First-principles data

crystal & symmetry & functional & average volume per atom [Å^3/atom] & expt. \\
\hline
cubic CsPbBr$_{3}$ & - & PBEsol & 40.3 & volume = 40.45 Å³/atom (diffraction) \\
anti-Ruddlesden–Popper Ba$_{4}$As$_{2}$O & I4/mmm, tetragonal & PBEsol & 32.5 & - \\